Computed values

r2SCAN+rVV10 gives Cu2IO6 [No. 3] (remark: the magnetic order is undecided) a site magnetic moment (max.) of 0.96 μ_B, a saturation magnetization of 0.00 T, an absolute spin polarisation at the Fermi level of 99 % and an energy by which FM order is favored over the best competing order of -29 meV per magnetic atom. r2SCAN+U gives CrScRbF6 [No. 99] a site magnetic moment (max.) of 3.15 μ_B, a saturation magnetization of 0.00 T and an energy by which FM order is favored over the best competing order of -4 meV per magnetic atom. r²SCAN predicts that BaFe2O4 (barium monoferrite) [No. 36] has a site magnetic moment (max.) of 3.48 μ_B, a saturation magnetization of 0.00 T and an energy by which FM order is favored over the best competing order of -451.8 meV per magnetic atom. Measurements on BaFe2O4 (Cmc21) find an ordered moment of 3.74 μB (gamma, stuffed tridymite, orthorhombic Cmc2_1, for Fe, 300 K, neutron powder diffraction). GGA-PBE predicts that GdPt8Sn [P4/m] has a site magnetic moment (max.) of 6.91 μ_B, a saturation magnetization of 0.00 T, an absolute spin polarisation at the Fermi level of 0.0 % and an energy by which FM order is favored over the best competing order of -1 meV per magnetic atom. r2SCAN+U gives Mn7Co3O16 [No. 6] a site magnetic moment (max.) of 4.00 μ_B, a saturation magnetization of 0.61 T and an energy by which FM order is favored over the best competing order of -38 meV per magnetic atom. r²SCAN gives Co5YP3 [No. 63] a site magnetic moment (max.) of 0.89 μ_B, a saturation magnetization of 0.31 T, an absolute spin polarisation at the Fermi level of 34 % and an energy by which FM order is favored over the best competing order of 11 meV per magnetic atom. GGA-PBE predicts that MoVFeO7 [No. 9] has a site magnetic moment (max.) of 3.42 μ_B, a saturation magnetization of 0.00 T and an energy by which FM order is favored over the best competing order of -29 meV per magnetic atom. Experiment gives MoVFeO7 (P-1) an ordered moment of 4 μB (for Fe, at 4 K, by neutron diffraction). GGA-PBE gives Eu2SiS4 (europium thiosilicate) [No. 70] a site magnetic moment (max.) of 6.80 μ_B, a saturation magnetization of 0.89 T, an absolute spin polarisation at the Fermi level of 99 % and an energy by which FM order is favored over the best competing order of 4 meV per magnetic atom. r2SCAN+rVV10 gives Fe3Co2Cl14 [No. 1] (remark: the magnetic order is undecided) a site magnetic moment (max.) of 3.93 μ_B, a saturation magnetization of 0.00 T and an energy by which FM order is favored over the best competing order of -28 meV per magnetic atom. r²SCAN predicts that LiMg5Mn2Se8 [I-4m2] has a site magnetic moment (max.) of 4.14 μ_B, a saturation magnetization of 0.26 T, an absolute spin polarisation at the Fermi level of 100 % and an energy by which FM order is favored over the best competing order of 11.4 meV per magnetic atom. r2SCAN+rVV10 gives AgGdGe [No. 189] (remark: the magnetic order is undecided) a site magnetic moment (max.) of 7.11 μ_B, a saturation magnetization of 0.44 T, an absolute spin polarisation at the Fermi level of 11 % and an energy by which FM order is favored over the best competing order of -9 meV per magnetic atom. r2SCAN+rVV10 predicts that TlFeTe2 [C2/m] has a site magnetic moment (max.) of 3.23 μ_B, a saturation magnetization of 0.00 T and an energy by which FM order is favored over the best competing order of -297 meV per magnetic atom.